- Ru4PtCu4Al3 in Cm: MACE-MPA-0 (machine-learned potential) mean atomic volume 13.4 Å^3/atom
- ZrNbCN in P4/mmm: r2SCAN meta-GGA mean atomic volume 11.7 Å^3/atom
- Mo3C2 in Pnma: MACE-MPA-0 (machine-learned potential) mean atomic volume 11.1 Å^3/atom
- rhombohedral dibismuth triselenide in R-3m, -0.8% biaxial strain in the (0001) plane: GFN1-xTB (tight binding) mean atomic volume 25.5 Å^3/atom [measured: unstrained Bi2Se3 (R-3m): volume 28.38 Å³/atom (diffraction)]
- SnH4 (tin(IV) hydride) in Pban: PET-OMat-S+D3(BJ) (machine-learned potential) mean atomic volume 15.1 Å^3/atom
- ordered Ta0.5Nb0.5C in P-6m2, +0.8% biaxial strain in the (0001) plane: DFT (PBEsol) mean atomic volume 13.0 Å^3/atom
- BC8 carbon: DFT (PBEsol) mean atomic volume 5.6 Å^3/atom [measured: C (Fd-3m): volume 5.67 Å³/atom (293 K, diffraction)]
- β-platinic oxide: DFT (PBE) mean atomic volume 11.1 Å^3/atom
- ZrGeSi2O8 in P1: DFT (PBEsol) mean atomic volume 17.2 Å^3/atom
- TaMo3S5Se3 in P3m1, +2% biaxial strain in the (0001) plane: PET-OMat-S+D3(BJ) (machine-learned potential) mean atomic volume 19.2 Å^3/atom
- HoNi4Ga8 in I4/mmm: DFT (PBE) mean atomic volume 14.6 Å^3/atom
- NaInClBr in P4mm: DFT (PBEsol) mean atomic volume 25.4 Å^3/atom
- ordered Sn0.25Si0.25Ge0.5 in Pmm2: DFT (PBE) mean atomic volume 25.9 Å^3/atom
- Al (aluminium) in Fm-3m: r2SCAN meta-GGA mean atomic volume 16.0 Å^3/atom [measured: volume 16.41 Å³/atom (diffraction)]
- RuCuAl4 in Cmmm, +2% biaxial strain in the (100) plane: DFT-LDA mean atomic volume 13.9 Å^3/atom
- Ni3Cu3Sn2 in Pmm2: DFT (PBE) mean atomic volume 13.7 Å^3/atom
- TiSiO4 in Cmmm, +0.8% biaxial strain in the (001) plane: rigid-ion Morse (force field) mean atomic volume 9.5 Å^3/atom
- hexagonal GST147, +2.4% biaxial strain in the (0001) plane: rev-vdW-DF2 mean atomic volume 33.6 Å^3/atom
- SiSnO4 in Cmmm: PET-MAD-S 1.6 (machine-learned potential) mean atomic volume 9.9 Å^3/atom
- ordered InGa0.5Al0.5S3 in P-6m2, at 0.5 GPa: r2SCAN meta-GGA mean atomic volume 20.8 Å^3/atom
- ordered Sr0.5Ca0.5ZrO3 in Fm-3m: DFT (PBEsol) mean atomic volume 13.9 Å^3/atom
- GaInPSb in R3m: rev-vdW-DF2 mean atomic volume 28.2 Å^3/atom
- Ag3Au3Bi2 in Pm, at 1.5 GPa: PET-MAD-S 1.6 (machine-learned potential) mean atomic volume 20.4 Å^3/atom
- Ga5AlN6 in P31m, +1% uniaxial strain along [11-20]: DFT (PBE) mean atomic volume 11.6 Å^3/atom
- Li2VSe2 in I222: DFT (PBEsol) mean atomic volume 20.3 Å^3/atom
- ordered In0.75Ga0.25Te0.25Se0.75 in P3m1, at 0.5 GPa: PBE+D3(BJ) mean atomic volume 29.1 Å^3/atom
- SrAlP in P4/nmm: SevenNet-l3i5 (machine-learned potential) mean atomic volume 26.6 Å^3/atom
- α-quartz germanium(IV) oxide: DFT (PBE) mean atomic volume 14.0 Å^3/atom [measured: volume 13.53 Å³/atom (diffraction)]
- rutile nickelous fluoride: PBEsol+U mean atomic volume 11.1 Å^3/atom [measured: volume 11.12 Å³/atom (diffraction)]
- Nd2Fe3CoSi4 in P-4m2: DFT (PBE) mean atomic volume 15.7 Å^3/atom
- EuO (europous oxide) in Fm-3m, -0.5% uniaxial strain along [111]: DFT (PBE) mean atomic volume 16.1 Å^3/atom [measured: unstrained EuO (Fm-3m): volume 17.01 Å³/atom (diffraction)]
- TiTaNbCo9 in P4mm: MACE-MPA-0 (machine-learned potential) mean atomic volume 12.0 Å^3/atom